Compound; Space group; System; Functional; Remark; Result; experiment
ZnC4H4SeS3; P1; -; PBEsol; -; V/N 16.8 Å³ per atom; -
BaSrAuZn; R3m; -; vdW-DF-cx; -; V/N 35.4 Å³ per atom; -
V2CPb; P63/mmc; -; HSE06; -; E_f -0.29 eV/atom; -
Ca2SeF2; I4/mmm; -; PBEsol; without LO-TO splitting; highest phonon wavenumber at q = 0 (without LO–TO splitting) 361 1/cm; -
Ca2MgTe3; Cc; -; vdW-DF-cx; -; E_f -1.22 eV/atom; -
Ge3P4; P-43m; -; LDA; -; V/N 19.1 Å³ per atom; -
Nb10CoRh; C2/m; (100) biaxial strain, ε = +1.5%; r2SCAN; -; lowest optical-branch frequency at the BZ center (negative for an imaginary mode) -64.30 1/cm; -
VHfCN; I4_1md; -; HSE06; -; D(E) averaged from about 0.2 eV below to about 0.2 eV above EF 0.396 states/eV per atom; -
GaAl3B2P6; P3m1; -; LDA; doubtful: it includes the strain energy of another functional's geometry; E_f -0.28 eV/atom; -
BiPO4; Cmcm; -; HSE06; doubtful: it includes the strain energy of another functional's geometry; E_f -2.04 eV/atom; BiPO4 (monoclinic, P21/c): formation enthalpy = -1173 kJ/mol
Al2Te3; Cc; -; r²SCAN+D3(BJ); -; low-frequency dielectric constant 9.6; -
CaHfN2; I-42d; -; AM05; -; hole effective mass mh* harmonically averaged over directions 1.298 m₀; -
RbIn4I5; I4/m; +2.25% biaxial strain in the (001) plane; r²SCAN+rVV10; -; calculated smallest direct gap 1.940 eV; -
Al7P4As2Sb; R3m; -; PET-OMat-S (machine-learned potential); without LO-TO splitting; highest phonon wavenumber at q = 0 (without LO–TO splitting) 448 1/cm; -
Ti2PdAl3; R-3m; on the lattice of Zr2PdAl3; PBEsol; -; magnetic moment 0.30 Bohr magnetons per atom; -
Li3CuCl4; I-42m; -; PBEsol; -; "D_calc 2.389 g/cm^3; mean nearest-neighbour (NN) spacing 2.318 Å; a-axis length 5.399 Å; unit cell dimension c 10.78 Å; average distance from the Li site to its 4 nearest neighbors 2.350 Å"; -
SrHfPt; P4/nmm; -; HSE12s; -; lowest optical-branch frequency at the BZ center (negative for an imaginary mode) 64.12 1/cm; -
InTaO4; Cmmm; -; PBEsol; without LO-TO splitting; highest phonon wavenumber at q = 0 (without LO–TO splitting) 795 1/cm; InTaO4 (P2/c): highest zone-centre phonon = 829 cm⁻¹ (powder, Raman scattering)
CaPdGa2Sn; Fmm2; -; HSE06; -; calculated band-gap energy 0.00 eV; -
SrO4; C2/c; -; PBEsol; -; V/N 12.1 Å³ per atom; -
ZrAuCu2; Pmm2; using the ZrAuAg2 cell parameters; PBEsol; -; room-temperature resistivity 37.4 μΩ cm; -
CeNI; P4/nmm; -; HSE06+D3(BJ); -; "elastic stiffness coefficient c13 21.97 GPa; elastic stiffness coefficient c33 39.46 GPa; elastic stiffness coefficient c44 22.19 GPa; Poisson's ratio (Voigt–Reuss–Hill average) 0.204"; -
Ag3IrAu2; P4/mmm; -; PET-OMAD-S (machine-learned potential); -; V/N 16.2 Å³ per atom; -
Li6SbAs; P4/mmm; 1/1 superlattice; PBEsol; -; bulk modulus B 37 GPa; -